Simulation summary

[HSE06] Ni2Ag2In5Bi (P3m1): electronic density of states near the Fermi level (within about 0.2 eV) = 0.368 states/eV per atom
[GGA-PBEsol] calcium thioaluminate (CaAl₂S₄) (I4/m, #87): theoretical band gap = 3.51 eV; vs observed: CaAl2S4 (Fddd): optical gap 4.83 eV (at 13 K, by optical absorption, on a single crystal)
[PET-MAD-S 1.6 (machine-learned potential)] Cd4BeS5 (R3m) (remark: without LO-TO splitting): highest optical phonon frequency at Γ = 629 cm^-1
[HSE06] Zn3Ga2Se6 (R3), +2% biaxial strain in the (10-10) plane: theoretical band gap = 2.15 eV
[HSE06] K4Au2PBi (Amm2) (remark: doubtful): directionally averaged hole effective mass (harmonic mean) = 1.109 m_e
[PET-OMat-S (machine-learned potential)] ZrW₂AlC₂ (P6₃/mmc, #194): formation enthalpy = -0.36 eV atom⁻¹
[AM05] ZrSiO4 (Cmmm): theoretical direct gap E_g,dir = 1.257 eV
[SevenNet-l3i5 (machine-learned potential)] NaLi₂MoF₆ (R3̄, #148) (remark: without LO-TO splitting): highest optical phonon frequency at Γ = 487 cm^-1